Computed values

Within TPSS, Ti₃VSi₄ (titanium vanadium silicide) (Pmmm, No. 47) is found to have a mean atomic volume of 14 A^3/atom.

intermetallic Mo₂Pt₃Pd (Pmm2, No. 25) (+1% biaxial strain parallel to (001)) was studied in r²SCAN, where its average DOS within approximately ±0.2 eV of the Fermi level equals 0.599 states/eV per atom.

KH₂N (I4̄, No. 82) was studied in r²SCAN (remark: doubtful: it includes the strain energy of another functional's geometry), where its ΔE_f equals -0.4 eV/atom. In experiments on KH2N (P21/m), the formation enthalpy is -129 kJ/mol (298 K).

intermetallic TiWAl₂ (Pmmm, No. 47) was studied in r²SCAN, where its cell length a equals 2.731 Å, its cell parameter along the b axis equals 4.125 Å, its cell length c equals 5.497 Å, its mass per unit volume equals 7.660 g/cm3, its mean distance to the closest neighbouring atom equals 2.707 Å and its shortest Ti nearest-neighbour distance equals 2.731 Å.

Within GGA-PBE, Al2AsSb (P3m1) is found to have a ΔE_f of -0.3 eV/atom.

In₂Al₂NAs₃ (Pm, No. 6) (+2.4% axial strain in the [100] direction) was studied in LDA, where its longest As–X distance (X = first-shell neighbor) equals 2.640 Å and its average transverse strain equals -0.806 %.

intermetallic CoFe (Pm3̄m, No. 221) was studied in PW91 (remark: doubtful: it includes the strain energy of another functional's geometry), where its ΔE_f equals 0.0 eV/atom.

Y2ScBN4 (Cm) was studied in MACE-MPA-0 (machine-learned potential), where its wavenumber of the lowest-lying optical phonon at the Brillouin zone centre (negative if imaginary) equals -62.10 cm^-1.

MoCoSi (molybdenum cobalt silicide) (Amm2, No. 38) (+1.5% strain along the [001] axis, no transverse cell relaxation) was studied in GGA-PBEsol, where its mean distance to the closest neighbouring atom equals 2.408 Å, its shortest Mo nearest-neighbour distance equals 2.665 Å and its longest Mo–X distance (X = first-shell neighbor) equals 2.923 Å.

CaFCl (P63/mmc) was studied in HSE06@PBE, where its calculated band gap equals 7.2 eV.

Within WC, LiAgNb2O6 (R3) is found to have a ΔE_f of -2.3 eV/atom.

ordered InGa₀.₅Al₀.₅O₃ (P6̄m2, No. 187) (biaxially strained by +1% in the (0001) plane, cell otherwise fixed) was studied in GGA-PBE, where its mean distance to the closest neighbouring atom equals 1.996 Å, its shortest Al nearest-neighbour distance equals 1.892 Å and its longest Al–X distance (X = first-shell neighbor) equals 1.941 Å.

Within MACE-MPA-0 (machine-learned potential), intermetallic ZrWGa₆ (C2/m, No. 12) (-1% biaxial strain parallel to (010)) is found to have a mean atomic volume of 16 A^3/atom.

HfScN2 (P4/nmm) was studied in r²SCAN, where its average DOS within approximately ±0.2 eV of the Fermi level equals 0.219 states/eV per atom.

Within GGA-PBEsol, SnSiO4 (F-43m) (at 2 GPa) is found to have a cell length a of 8.094 Å, a mass per unit volume of 2.641 g/cm3, a mean distance to the closest neighbouring atom of 1.661 Å, a shortest O nearest-neighbour distance of 1.615 Å, a longest O–X distance (X = first-shell neighbor) of 1.615 Å and a change in cell volume of -1.736 %.

Within SCAN, intermetallic MoRe₃ (P6̄m2, No. 187) (remark: doubtful: it includes the strain energy of another functional's geometry) is found to have a ΔE_f of 0.2 eV/atom.

Within MACE-MPA-0 (machine-learned potential), ordered HgSe₀.₅Te₀.₅ (R3̄m, No. 166) is found to have a mean atomic volume of 27 A^3/atom.

Within GGA-PBE, Ta₂Nb₄C₃N₃ (P3m1, No. 156) is found to have a ΔE_f of -0.9 eV/atom.

Within GGA-PBE, cubic zirconium nitride is found to have a ΔE_f of -1.8 eV/atom. When ZrN (Fm-3m) is measured, the formation enthalpy is -355.28 kJ/mol (298 K).

Within PET-OMat-S (machine-learned potential), V₂B₃ (vanadium boride) (Cmcm, No. 63) is found to have a mean atomic volume of 8 A^3/atom. As measured, it has a volume of 8.41 Å³/atom (diffraction).

Within PET-MAD-S 1.6 (machine-learned potential), HfTiC (hafnium titanium carbide) (R3m, No. 160) (remark: without LO-TO splitting) is found to have a highest Γ-point phonon frequency of 570 cm^-1.

Within GGA-PBE, intermetallic TiAuAg₂ (P4/mmm, No. 123) is found to have a net magnetization of 0.3 μ_B/atom.

Within RPBE, intermetallic PtAgCu₂ (C2/m, No. 12) (using the PtNiCu₂ cell parameters) is found to have an average DOS within approximately ±0.2 eV of the Fermi level of 0.345 states/eV per atom and an average v_F of 7.597 10⁵ m/s.

ordered Sn₀.₅Ge₀.₂₅Si₀.₂₅O₂ (P2/m, No. 10) (+1.5% biaxial strain parallel to (001)) was studied in GGA-PBEsol, where its calculated band gap equals 0.9 eV.

TiNb3Li4 (Im-3m) (-3% biaxial strain in the (111) plane) was studied in GGA-PBEsol, where its wavenumber of the lowest-lying optical phonon at the Brillouin zone centre (negative if imaginary) equals 47.09 cm^-1.

Within PET-OMat-S (machine-learned potential), In₈N₅P₃ (P3m1, No. 156) is found to have a ΔE_f of 0.1 eV/atom.

Within LDA, ordered In₀.₂Al₀.₈Sb (Cm, No. 8) (using the InGa₄Sb₅ cell parameters) is found to have a calculated band gap of 1.1 eV.

GaB₃N₃Sb (Pmm2, No. 25) was studied in TPSS, where its average DOS within approximately ±0.2 eV of the Fermi level equals 0.124 states/eV per atom.

1T-HfSe2 (P-3m1) (+0.8% biaxial strain in the (0001) plane) was studied in GW (G₀W₀@PBE), where its calculated E_g (direct) equals 2.180 eV. In the lab, unstrained HfSe2 (1T, P-3m1) shows a smallest direct gap of 2.02 eV (reflectivity).

Within r²SCAN, LiCuMnF₆ (lithium copper manganese fluoride) (P4₂nm, No. 102) is found to have a net magnetization of 0.3 μ_B/atom.

ordered In₀.₅Sc₀.₅N (P4̄m2, No. 115) (-0.5% biaxial strain parallel to (001)) was studied in GGA-PBEsol, where its wavenumber of the lowest-lying optical phonon at the Brillouin zone centre (negative if imaginary) equals 157.9 cm^-1 and its average ε_∞ equals 6.874.

Within GGA-PBE, intermetallic TaW₅ (Cmmm, No. 65) is found to have a ΔE_f of -0.1 eV/atom.